Calculated properties

When GdPtBi (F-43m) is calculated with HSE06, the calculated band gap is 0.0 eV. We ran PBE0@PBE on a (010)-oriented BaSSe surface (Cc, #9) (7.4 Å film) and found that its calculated band gap is 2.7 eV. When LiCaGaAs2 (P3m1) is calculated with HSE06, the calculated band gap is 0.2 eV. We ran LDA (VWN)+U on a two-dimensional (2D) nanosheet of CdCl2-type Cl₂Co (2 layers) and found that its calculated band gap is 2.8 eV. When Cl2Co (R-3m) is measured, the band gap is 3.9 eV (film, 1 layer, scanning tunnelling spectroscopy at low temperature). We ran rev-vdW-DF2 on a (010)-oriented HfPtSi surface (Pnma, #62) (3.9 Å film) and found that its calculated band gap is 0.0 eV. When CuO₂Zn (Pmma, #51) is calculated with PBEsol, the calculated band gap is 0.0 eV. When a (111)-oriented L12 PdPt₃ surface (11.4 Å film) is calculated with PBE, the calculated band gap is 0.0 eV. When the (10-11) surface of Li2SnN2 (P-3m1) (5.0 Å film) is calculated with HSE06@PBE, the calculated band gap is 2.1 eV. We ran r2SCAN+rVV10 on Na6MnCl8 (Fm-3m) and found that its calculated band gap is 3.7 eV. We ran HSEsol on the (11-20) surface of InGaPAs (P3m1) (4.1 Å film) and found that its calculated band gap is 2.5 eV. When a (112̄0)-oriented Al₂InP₃ surface (P3m1, #156) (4.0 Å film) is calculated with LDA, the calculated band gap is 2.1 eV. We ran LDA on a slab model of the (101̄0) surface of Al₃Pt₂ (about 11 Å thick, with Ga for the outermost Al) and found that its calculated band gap is 0.0 eV. We ran PBEsol on a (001)-oriented cotunnite-type BaCl₂ surface (9.4 Å film) and found that its calculated band gap is 5.3 eV. We ran HSE06 on a two-dimensional (2D) nanosheet of AlGa₃SSeTe₂ and found that its calculated band gap is 1.6 eV. We ran LDA on a two-dimensional (2D) nanosheet of CdI2-type HfS₂ (5 layers) and found that its calculated band gap is 0.8 eV. Experiment gives bulk HfS2 (P-3m1) a band gap of 1.9 eV. When a (010)-oriented AlLi₄O₆Ta surface (Amm2, #38) (5.2 Å film) is calculated with HSE06@PBE, the calculated band gap is 5.2 eV. We ran HSEsol on a (112̄0)-oriented ordered Sn₀.₂₅Si₀.₇₅ surface (P3m1, #156) (6.0 Å film, hydrogen-capped) and found that its calculated band gap is 2.7 eV. We ran HSEsol on Al2In4N3P3 (Cm) and found that its calculated band gap is 0.0 eV. When EuSe₄V (I4₁/amd, #141) is calculated with LAK, the calculated band gap is 0.0 eV. When a slab model of the (010) surface of InN₃ScY (about 7 Å thick (on the ordered crystal's own axes), with Ga for the outermost Y) is calculated with HSE06, the calculated band gap is 1.3 eV. When InO₃Sc (R32, #155) is calculated with TPSS, the calculated band gap is 2.9 eV. We ran PBEsol0 on HfTiO4 (P321) and found that its calculated band gap is 5.9 eV. Experiment gives HfTiO4 (orthorhombic, Pbcn) an optical gap of 3.42 eV (film, annealed, indirect allowed transition, XPS Hf:Ti 0.38:0.62, optical absorption). When a (100)-oriented t-O₂Zr surface (9.1 Å film) is calculated with revPBE, the calculated band gap is 2.9 eV. Experiment gives bulk O2Zr (tetragonal, P42/nmc) a band gap of 5.8 eV. When a (001)-oriented scheelite-type O₄VY surface (I4₁/a, #88) (8.5 Å film) is calculated with PBE, the calculated band gap is 2.7 eV. Experimentally, bulk O4VY (I41/amd) has a band gap of 3.5 eV. When a (100)-oriented PdSSe surface (Pca2₁, #29) (5.8 Å film) is calculated with r2SCAN, the calculated band gap is 0.9 eV. Measurements on bulk PdSSe (PdS2 type) find a band gap of 0.65 eV. We ran mBJ on AlGaIn₂O₆ (Cm, #8) and found that its calculated band gap is 3.1 eV. When As₂OSr₄ (I4/mmm, #139) is calculated with HSE06@PBE, the calculated band gap is 1.9 eV. We ran HSE03 on a (010)-oriented O₂Sn surface (Pbca, #61) (9.7 Å film) and found that its calculated band gap is 3.0 eV. Experiment gives O2Sn (P42/mnm) a band gap of 3.6 eV (n-type). When a (101̄0)-oriented wurtzite GaP surface (10.0 Å film) is calculated with HSE06@PBE, the calculated band gap is 2.1 eV. In the lab, GaP (P63mc) shows a band gap of 2.19 eV (nanostructure, film, 10 K, photoluminescence excitation). When the (11-20) surface of SnSiGe2 (R3m) (6.2 Å film, hydrogen-capped) is calculated with PBE, the calculated band gap is 1.4 eV. When AlAs₃Ga₆In₅Sb₉ (Cm, #8) is calculated with PBE0, the calculated band gap is 1.1 eV. We ran PBE0@PBE on Ga₈SSe₆Te (Cm, #8) and found that its calculated band gap is 2.2 eV.